{"formula": "perovskite CaO₃Ti", "sg": "Pnma, orthorhombic", "expt.": "volume 11.18 Å³/atom (diffraction)", "xc": "DFT-HSE06", "volume [Å3/atom]": 11.1}
{"formula": "NaCl-type LaN", "expt.": "volume 18.30 Å³/atom (diffraction)", "xc": "DFT-PBEsol", "volume [Å3/atom]": 18.0}
{"formula": "CuFe₈MnNi₂Pd₄", "sg": "I4/mmm, tetragonal", "xc": "DFT-PBEsol", "volume [Å3/atom]": 12.0}
{"formula": "BiIn₄Sb₃", "sg": "I4mm, tetragonal", "xc": "DFT-PBEsol", "volume [Å3/atom]": 28.0}
{"formula": "AsBa₂PRu₂", "sg": "Imma, orthorhombic", "xc": "DFT-PBEsol", "volume [Å3/atom]": 27.0}
{"formula": "Au₂Sn₃", "sg": "R3̄c, rhombohedral", "xc": "DFT-r2SCAN", "volume [Å3/atom]": 24.9}
{"formula": "Ca₄GeTe₅", "sg": "I4, tetragonal", "xc": "DFT-r2SCAN", "volume [Å3/atom]": 31.9}
{"formula": "Cd₃Hg₂S₃Se₂", "sg": "Imm2, orthorhombic", "xc": "Stillinger-Weber (force field)", "volume [Å3/atom]": 26.1}
{"formula": "Heusler TiNi2Ga", "sg": "Fm-3m", "expt.": "volume 12.71 Å³/atom (diffraction)", "xc": "SevenNet-l3i5 (machine-learned potential)", "volume [Å3/atom]": 12.8}
{"formula": "Fe₄Pd₅", "sg": "I4/mmm, tetragonal", "xc": "MACE-MPA-0 (machine-learned potential)", "volume [Å3/atom]": 14.2}
{"formula": "Al₃AsIn₃N₅", "sg": "Cm, monoclinic", "xc": "PET-OMat-S (machine-learned potential)", "volume [Å3/atom]": 14.9}
{"formula": "Ca₂Se₂SiTe₂", "sg": "Cmmm, orthorhombic", "xc": "DFT-PBEsol", "volume [Å3/atom]": 30.0}